Calculated properties

With PBE, we obtain for LiCoF4 [P21/c] (remark: not the ground state) an a of 5.529 Å, a lattice parameter b of 4.785 Å, a cell parameter along the c axis of 5.636 Å, a mass per unit volume of 3.472 g/cm3, a mean distance to the closest neighbouring atom of 1.927 Å and a β (conventional cell) of 114.5 degrees. In experiments on it, a = 5.435, b = 4.653, c = 5.539 Å (170 K, neutron powder diffraction, on the paper's own axes).